SbAs7 (#6), ε_biax = +0.5% in the (100) plane; PBE+D3(BJ) (remark: doubtful); DOS within ~0.2 eV of E_F: 0.099 states/eV per atom
ordered SrZr0.5Hf0.5O3 (#123), under 16 GPa pressure; r2SCAN; volume per atom: 13.0 Å3/atom
Hf2CSi (#166); PET-OMat-S (machine-learned potential); volume per atom: 15.7 Å3/atom
Sr3Hf2ZrO9 (P4/mmm), +3% biaxial strain in the (001) plane; PBEsol (remark: doubtful); directionally averaged hole effective mass (harmonic mean): 1.289 m0
Sr2LaNbO6 (#25), ε_biax = +3% in the (001) plane; PET-OMat-S (machine-learned potential); strain energy: 8.981 meV per atom; mean in-plane stress (negative in compression): 2.448 GPa
cubic CsPbF3 (#221), ε_biax = +1.5% in the (001) plane; LDA; volume per atom: 21.8 Å3/atom; vs measured: unstrained CsPbF3 (Pm-3m): volume = 21.77 Å³/atom (diffraction)
CaCd4La (#216); PET-MAD-S 1.6 (machine-learned potential); E_f: -0.38 eV per atom
ordered W0.5Mo0.5SSe (#156), ε_biax = +2.4% in the (0001) plane; SevenNet-l3i5+D3(BJ) (machine-learned potential) (remark: without LO-TO splitting); highest optical phonon frequency at Γ: 412 cm^-1
VReS2Se2, free-standing 2D crystal; PBEsol (remark: doubtful); conduction band minimum below the vacuum level: 4.60 eV
CrFePt2P2 (#189); PET-OMat-S (machine-learned potential); lowest optical phonon frequency at Γ (imaginary shown as negative): -52.73 cm^-1
LiBiI4 (#74); PBE; m_e*: 0.40 m0
TlAg3Se2 (C2/m), -0.8% biaxial strain in the (001) plane; r2SCAN; d_max from Se to its first coordination shell: 2.766 Å; out-of-plane strain ε_⊥ for the (001) orientation: 1.247 %
GeSi2 (I-4m2), +1% uniaxial strain along [001]; PBE; directionally averaged hole effective mass (harmonic mean): 0.166 m0
cubic Laves phase YAl2; r2SCAN; volume per atom: 20.2 Å3/atom
GaB2N3 (#42); HSE06@PBE; theoretical minimum direct band gap: 4.888 eV
ordered In0.75Al0.25N (#12), uniaxial strain ε = -1% along [001]; HSE06@PBE; theoretical bandgap: 1.66 eV